Calculated properties

Crystal & Symmetry & measured & Functional & Volume [Å³ per atom] \\
\hline
Li₂MoO₃(TeO₃) & P2₁/c & volume = 12.17 Å³/atom (293 K, diffraction) & r²SCAN+D3 & 11.9 \\